Calculated properties

Tl2Y2S3O (Pm, monoclinic), +1% biaxial strain in the (001) plane / DFT (PBEsol) / calculated Eg: 1.3 eV
TaNbN2 (Amm2, orthorhombic), +1% uniaxial strain along [100], other dimensions held / DFT (PBE) / calculated Eg: 0.0 eV
ScPbPBr2 (P-6m2), at 1.5 GPa / rVV10 / calculated Eg: 0.8 eV
Cu3Al5 (Pm, monoclinic), +2% uniaxial strain along [100], other dimensions held / DFT (PBE) / calculated Eg: 0.0 eV
Al3As2Sb (Imm2, orthorhombic), +1% uniaxial strain along [010] / DFT (PBEsol) / calculated Eg: 0.9 eV
MgZn2O3 (P3m1, trigonal), P3m1 order with 33% unlike pairs / DFT (PBE) / calculated Eg: 1.3 eV [experiment: MgZn2O3 (alloy, P63mc): band gap 3.99 eV (film, optical transmission)]
MgCdZnS3 (P3m1, trigonal) / HSE06@PBE / calculated Eg: 2.8 eV
VMn2Sn (Ama2, orthorhombic) / DFT (r2SCAN) (remark: doubtful) / calculated Eg: 0.0 eV
MoSeTe (Imm2, orthorhombic), Imm2 order with 65% unlike pairs / rev-vdW-DF2 / calculated Eg: 0.7 eV
SnGeSe2 (P4/mmm, tetragonal) / PBEsol+SOC / calculated Eg: 0.0 eV
BaGeF6 (R-3m, rhombohedral), +1.6% biaxial strain in the (0001) plane / hybrid DFT (HSE06) / calculated Eg: 7.9 eV
TiHf (P4/mmm) / revPBE / calculated Eg: 0.0 eV
B2Al3As3Sb2 (R3m, rhombohedral) / HSE03 / calculated Eg: 0.0 eV
SnSe, 2D sheet / DFT (PBEsol) (remark: doubtful: the k-points may have missed a band edge, or a crossing of bands) / calculated Eg: 0.7 eV
GeSiO4 (P2/c, monoclinic), -1% biaxial strain in the (001) plane / HSE06@PBE / calculated Eg: 4.9 eV
NaSbTe2 (R-3m, rhombohedral), on the lattice of AgSbTe2 / DFT (PBEsol) / calculated Eg: 0.6 eV [experiment: unstrained NaSbTe2 (alloy, Fm-3m): band gap 0.47 eV]
Ni6MgAlC2 (P4/mmm, tetragonal), +1.5% biaxial strain in the (001) plane / DFT (PBE) / calculated Eg: 0.0 eV
BaZrSi3O9 (P-6c2), -4.5% biaxial strain in the (0001) plane, other dimensions held / hybrid DFT (HSE06) / calculated Eg: 7.0 eV
NiAs-type CrTe / AM05 (remark: not the ground state) / calculated Eg: 0.0 eV [experiment: band gap 0 eV (B8_1 (NiAs type), metallic, no gap)]
HfO2 (Pbca), +1.6% biaxial strain in the (001) plane / HSE06@PBE / calculated Eg: 5.8 eV [experiment: unstrained HfO2 (phase not stated): band gap 5.9 eV]
Pb2GaSbO6 (P4/mmm), -1% biaxial strain in the (100) plane / PBE0@PBE / calculated Eg: 2.4 eV
Bi4O4Cl3Br (Amm2), +3% biaxial strain in the (001) plane / PBE+D3(BJ) / calculated Eg: 2.3 eV
HgSiNAs (P3m1, trigonal) / B3LYP / calculated Eg: 0.8 eV
Si2GeO6 (C2, monoclinic), +1% uniaxial strain along [010] / HSE06@PBE / calculated Eg: 6.6 eV
TaHf2V2N5 (R3m, rhombohedral), at 4 GPa / DFT (PBEsol) / calculated Eg: 0.0 eV
MgCdS2 (P3m1, trigonal) / PBE+D3(BJ) / calculated Eg: 2.2 eV
Bi2S3, 2D sheet / HSE06@PBE / calculated Eg: 1.7 eV
ZnSiO3 (Imm2, orthorhombic), started as Imm2 / RPBE / calculated Eg: 2.6 eV
In8Se7S (Pm, monoclinic) / HSE06@PBE / calculated Eg: 1.1 eV
AgLaNb2O7 (I-4m2, tetragonal), at 7.5 GPa / B3LYP / calculated Eg: 2.2 eV
ε-FeSi, at 4 GPa / DFT (PBEsol) (remark: doubtful: the gap is so narrow that the bands may be crossed or inverted) / calculated Eg: 0.1 eV [experiment: FeSi (B20, P213) at ambient pressure: band gap 0.06 eV (approximate value)]
InGaPSb (R3m, rhombohedral), at 3 GPa / HSE06@PBE / calculated Eg: 0.8 eV